Au2Ag3, film with its surfaces parallel to the (100) planes, ~10 Å thick, outermost Ag replaced by Cu / HSE06 / calculated energy gap 0.0 eV
WC-type VN (P-6m2) / r²SCAN / elastic constant C33 966.1 GPa / elastic constant C44 285.2 GPa / Hill-averaged Poisson ratio 0.189 / longitudinal wave speed c_L in a polycrystal 10.72 km s⁻¹ / isotropic aggregate V_S 6.634 km s⁻¹ / elastic Debye temperature θ_D 1068 K [expt.: VN (B1, Fm-3m): Debye temperature 420 K (calorimetric, computed per mole of metal atoms, not per mole of all atoms, low-temperature specific heat); VN (Fm-3m): Poisson's ratio 0.256 (film, VRH average of measured elastic constants)]
HBiSe2O6, neutral O vacancy (site 4 of 6) in a sheet, 30-atom cell / HSE06 (remark: doubtful) / electron affinity χ 2.2 eV
BaLa2Co (P-3m1, No. 164), (11-20) surface plane, thickness t = 4.1 Å / PBEsol / density of electronic states g(E) within roughly 0.2 eV on either side of the Fermi level 1.691 states/eV per atom
Pd2NiSn4 (R-3m, No. 166), (10-11) surface plane, thickness t = 7.2 Å / PBEsol / density of electronic states g(E) within roughly 0.2 eV on either side of the Fermi level 0.448 states/eV per atom
TaWSi4 (P4/mmm, No. 123), (110) surface plane, thickness t = 9.1 Å / HSE06 / density of electronic states g(E) within roughly 0.2 eV on either side of the Fermi level 0.455 states/eV per atom
orthorhombic black P / rev-vdW-DF2 / density of electronic states g(E) within roughly 0.4 eV on either side of the Fermi level 0.070 states/eV per atom
PuRh3 (Pm-3m), (111) surface, 4.5 Å film / PET-OMat-S (machine-learned potential) / E_surf 1.8 J m-2
Sn5Ge3Si4 (Pm), neutral Sn vacancy (site 2 of 5), 24-atom cell / r²SCAN+rVV10 / density of electronic states g(E) within roughly 0.4 eV on either side of the Fermi level 0.233 states/eV per atom
B20 NiSi (P213, No. 198), (001) surface plane, thickness t = 4.5 Å / optPBE-vdW / work function Φ 4.9 eV [expt.: NiSi (Pnma): work function 4.82 eV]
AlBr3 (C2/m) / DD-r²SCANH / calculated energy gap 6.3 eV
CaGa4 (I4/mmm, No. 139), (100) surface plane, thickness t = 13.0 Å / HSE06 (remark: doubtful: it includes the strain energy of another functional's geometry) / E_surf 0.7 J m-2
LaIrRhAs2 (Cmme), P substituting for As (4-fold site), 1 in 12 / PET-MAD-S 1.6 (machine-learned potential) / energy of substitution -0.7 eV
Sc4Ir3Ag (R-3m, No. 166), (11-20) surface plane, thickness t = 9.1 Å / HSE06 / work function Φ 3.9 eV
Fe4Co3Ni9 (R-3m, No. 166) / r²SCAN-L (remark: doubtful: it includes the strain energy of another functional's geometry) / formation energy -0.1 eV atom⁻¹
KFeFCl2 (P4/mmm, No. 123), Br substitutional on F, 1 of 6 replaced / r²SCAN / cell parameter a 5.040 Å / unit-cell parameter c 4.129 Å / average distance from the impurity site to the 2 nearest atoms 2.444 Å / ΔV/V (per-atom volumes) 4.466 %